| Compound | Symmetry | Case | Theory | Remark | Result | measured |
|---|---|---|---|---|---|---|
| CaMg2Bi2 | P-3m1 | -4.5% uniaxial strain along [11-20], other dimensions held | PBEsol | - | min. optical phonon freq. at Γ (imag. as negative) 58.96 1/cm | - |
| WSeTe | P6_3mc | +1.5% isotropic strain within the (0001) plane | r2SCAN+D3(BJ) | - | calculated lowest direct band-gap energy E_dir 1.228 eV | - |
| TaMo | Cmmm | - | r²SCAN | - | near-Fermi-level density of states (DOS, window half-width ≈ 0.2 eV) 0.668 states/eV per atom; avg. Fermi velocity v_F 6.956 10⁵ m/s | - |
| ordered Al0.75In0.25P | P-43m | (001) in-plane biaxial strain of +1%, no out-of-plane cell relaxation | HSE06@PBE | - | calculated energy band gap 2.37 eV | - |
| B2NAs | P3m1 | cell parameters taken from B2NP | PBEsol | without LO-TO splitting | highest-frequency Γ mode without LO–TO splitting 1051 1/cm | - |
| 2H-carborundum | - | -0.8% isotropic strain within the (10-10) plane | revTPSS | - | calculated lowest direct band-gap energy E_dir 3.847 eV | unstrained SiC (cubic, F-43m): smallest direct gap 6.0 eV (300 K) |
| SnSi5 | P3m1 | cell parameters taken from GeSi5 | r²SCAN | - | elastic constant C33 222.3 GPa; elastic constant C44 51.25 GPa; Poisson's ratio (Voigt–Reuss–Hill average) 0.294; longitudinal sound speed in the polycrystalline material 7.376 km s⁻¹; transverse wave speed c_T in a polycrystalline solid 3.982 km s⁻¹; Debye temperature from elastic constants 483.5 K | - |
| aluminium arsenide | - | +1% isotropic strain within the (111) plane | WC | - | volume per atom 23.6 Å3/atom | unstrained AlAs (F-43m): volume 22.67 Å³/atom (diffraction) |
| CdInS2Br | C2/m | cell parameters taken from CdBiS2Br | r²SCAN | - | calculated lowest direct band-gap energy E_dir 1.380 eV | - |
| GdGaOSe2 | Pca21 | - | PBE+U | - | a-axis length 5.764 angstrom; lattice parameter b 12.57 angstrom; length of lattice vector c 5.787 angstrom | - |
| 1T-HfS2 | P-3m1 | - | HSE03 | - | calculated energy band gap 1.44 eV | band gap 2.0 eV (1T layered) |
| TiHI | P6_3/mmc | - | r²SCAN | - | calculated energy band gap 0.00 eV | - |